Computed values

Task: estimate the MACE-MPA-0 (machine-learned potential) result for N incorporated on the O sublattice (NO) (next to 2 Ta) in TaNbO₅ (Pm) (on 1 of 20 sublattice sites) (remark: doubtful).
Answer: substitution energy 4.81 eV

Q: What does PBEsol give for La incorporated on the Ca sublattice (LaCa) in CaFCl (P6₃/mmc) (on 1 of 8 sublattice sites) (remark: doubtful: it includes the strain energy of another functional's geometry)?
A: The substitution energy is 1.61 eV.

Task: estimate the PBEsol result for the (110) facet of B2 ZrRu (Pm-3m) (d_slab = 4.6 Å).
Answer: surface energy 2.14 J/m²

Q: What does r2SCAN give for Mn₂SiGe (P2₁)?
A: The net magnetic moment is 1.03 μB per atom.
Experiment gives MnSi0.5Ge0.5 (alloy, B20 cubic chiral, P213) a saturation moment per atom of 0.5 μB (high-field magnetization).

Q: What does SCAN give for P substituting for As in SrNi2As2 (I4/mmm) (under +3% of biaxial strain in the (001) plane (on the ordered crystal's own axes), 25% P)?
A: The density of states within about 0.4 eV of the Fermi level is 0.465 states/eV per atom.

Q: What does PW91 give for the (110) facet of cubic aluminium antimonide (d_slab = 15.4 Å)?
A: The electron affinity is 4.21 eV.
In the lab, it shows an electron affinity of 3.65 eV (single crystal, (110) face, photoelectric threshold minus gap).

Task: estimate the PBEsol result for a neutral S-on-Se antisite defect (SSe) (next to 3 Be and 1 Cd) in BeCd₃S₂Se₂ (P3m1) (relative to the pure elements, supercell of 32 atoms).
Answer: formation energy 0.00 eV

Task: estimate the PET-OMat-S (machine-learned potential) result for Ta2W4CN5 (Cm).
Answer: bulk modulus 357 GPa

Q: What does PBEsol give for the (010) facet of polar orthorhombic hafnium(IV) oxide (Pca2₁) (d_slab = 5.0 Å)?
A: The theoretical band gap is 3.58 eV.
In experiments on bulk HfO2 (phase not stated), the band gap is 5.8 eV.

Task: estimate the rev-vdW-DF2 result for a sheet of CdPTe3 (R-3) (2 layers).
Answer: hole mass (harmonic mean over directions) 0.337 m_e

Task: estimate the PBE result for a neutral C-on-Si antisite defect (CSi) (site 2 of 4) in MoSi₄C₅ (P3m1) (40-atom simulation cell) (remark: doubtful: the average over energy may be far from the value at the Fermi level itself, and can even change the other way).
Answer: density of states within about 0.4 eV of the Fermi level 0.231 states/eV per atom

Q: What does PBEsol give for the (0001) facet of α-zirconium (P6₃/mmc) (d_slab = 7.8 Å)?
A: The density of states within about 0.2 eV of the Fermi level is 1.658 states/eV per atom.

Task: estimate the PBEsol result for a sheet of BiSb3Te2Se4 (remark: doubtful).
Answer: electron affinity 5.00 eV

Q: What does r2SCAN give for HfFeGe (P31m)?
A: The density of states within about 0.4 eV of the Fermi level is 0.595 states/eV per atom.

Task: estimate the PBEsol+D3 result for the (110) facet of zincblende gallium monoarsenide (d_slab = 10.0 Å).
Answer: electron affinity 4.05 eV
In experiments on it, the electron affinity is 4.07 eV (single crystal, (110) face, photoelectric threshold minus gap).

Q: What does PET-OMat-S (machine-learned potential) give for the (11-20) facet of CdHgS₂ (R3m) (d_slab = 8.3 Å)?
A: The surface energy is 0.25 J/m².

Q: What does r²SCAN+D3(BJ) give for a nanosheet of α-tin(II) oxide (P4/nmm) (1 ML)?
A: The ionization potential is 5.73 eV.
Experiment gives SnO (P4/nmm) an ionisation energy of 4.65 eV (film, p-type, measured in air, photoelectron spectroscopy in air).

Q: What does PBE give for a neutral Pb vacancy (VPb) (next to 3 Ge and 1 Si) in PbSiGe₂ (P3m1) (relative to the pure elements, supercell of 32 atoms) (remark: doubtful: it includes the strain energy of another functional's geometry)?
A: The formation energy is -0.43 eV.

Q: What does MACE-MPA-0 (machine-learned potential) give for anhydrous magnesium sulfate (Cmcm)?
A: The formation energy is -2.10 eV per atom.
When MgSO4 (Cmcm) is measured, the formation enthalpy is -1284.9 kJ/mol (298 K).

Q: What does HSE06@PBE give for MgZnF₄ (I4₁md)?
A: The theoretical band gap is 7.29 eV.

Q: What does MACE-MPA-0+D3(BJ) (machine-learned potential) give for the (0001) surface of beta-Si3N4 (P63/m) (5.8 Å film)?
A: The surface energy is 3.00 J/m².
Experimentally, Si3N4 (phase not stated) has a mean surface energy of 1.8 J/m² (clean powder).

Task: estimate the PBE result for LaYRh₆B₂ (P4/mmm).
Answer: lattice constant a 4.239 Å and lattice constant c 8.487 Å

Q: What does PBE give for the (11-20) surface of In4AlAs5 (R3m) (8.6 Å film)?
A: The mean distance to the nearest neighbour is 2.601 Å, the distance between the film's outermost nuclei is 7.189 Å and the shortest distance between two atoms is 2.453 Å.

Task: estimate the rigid-ion Morse (force field) result for the (100) facet of BaSrTiO₄ (I4mm) (d_slab = 3.9 Å).
Answer: surface energy 1.02 J/m²

Task: estimate the PBEsol result for ThAgPO (P4/nmm).
Answer: density of states within about 0.2 eV of the Fermi level 0.027 states/eV per atom

Q: What does HSE06 give for a nanosheet of Sn₂Se₃S?
A: The electron affinity is 5.03 eV.

Q: What does WC give for calcium subnitride (R-3m)?
A: The density of states within about 0.2 eV of the Fermi level is 0.295 states/eV per atom and the mean Fermi velocity is 4.652 10⁵ m/s.

Q: What does PBE0 give for Se incorporated on the Te sublattice (SeTe) in zincblende cadmium(II) telluride (on 1 of 16 sublattice sites)?
A: The theoretical widest gap near the Fermi level is 2.334 eV and the theoretical gap between filled and empty levels is 2.334 eV.
In experiments on undoped CdTe (F-43m), the band gap is 1.49 eV (300 K).

Task: estimate the r2SCAN result for Cu2HfZr3 (Cm) (remark: doubtful: it includes the strain energy of another functional's geometry).
Answer: energy of mixing from CuZr2 and CuHf2 in the C2/m structure 3.955 meV/atom

Task: estimate the LDA result for Ti incorporated on the Sc sublattice (TiSc) in ScCuSTe (Pmm2) (on 1 of 8 sublattice sites) (remark: doubtful: it includes the strain energy of another functional's geometry).
Answer: substitution energy 1.56 eV

Task: estimate the r2SCAN result for a neutral S vacancy (VS) (next to 1 Cu and 3 Ga) in copper thiogallate (Pmn2₁) (32-atom simulation cell).
Answer: density of states within about 0.4 eV of the Fermi level 0.216 states/eV per atom

Q: What does PBE give for the neutral H interstitial (Hᵢ) in potassium chromite (C2/m) (relative to the pure elements, supercell of 32 atoms)?
A: The formation energy is 2.01 eV.